First-principles data

Y2FeIrAl4 (Amm2) was studied in DFT (r2SCAN), where its atomic volume equals 18.7 Å³ per atom.
Y3Ag (Pnma) was studied in DFT (r2SCAN), where its atomic volume equals 29.1 Å³ per atom.
V2RuRh (Amm2) was studied in DFT (r2SCAN), where its atomic volume equals 13.5 Å³ per atom.
Within DFT (r2SCAN), Fe3Co4 (R-3m) is found to have an atomic volume of 11.3 Å³ per atom.
Within r²SCAN+U+rVV10, LiTl2VCl5 (Cmc21) is found to have an atomic volume of 25.0 Å³ per atom.
V6PdSi (Pm-3) was studied in DFT (r2SCAN), where its atomic volume equals 13.3 Å³ per atom.
Within DFT (r2SCAN), TiAl (Pnma) is found to have an atomic volume of 16.1 Å³ per atom.
Within DFT (r2SCAN), Na2ZnPH (P21/m) is found to have an atomic volume of 16.9 Å³ per atom.
Within DFT (r2SCAN), RbCuCdF6 (Imma) is found to have an atomic volume of 15.1 Å³ per atom.
Within DFT (r2SCAN), AuScS2 (P2/c) is found to have an atomic volume of 21.7 Å³ per atom.
Measurements on K2CuP4O12 (Cc) find a volume of 13.70 Å³/atom (diffraction). K2CuP4O12 (Cc) was studied in r²SCAN+U, where its atomic volume equals 13.7 Å³ per atom.
Y3CuSn3 (C2/m) was studied in DFT (r2SCAN), where its atomic volume equals 24.9 Å³ per atom.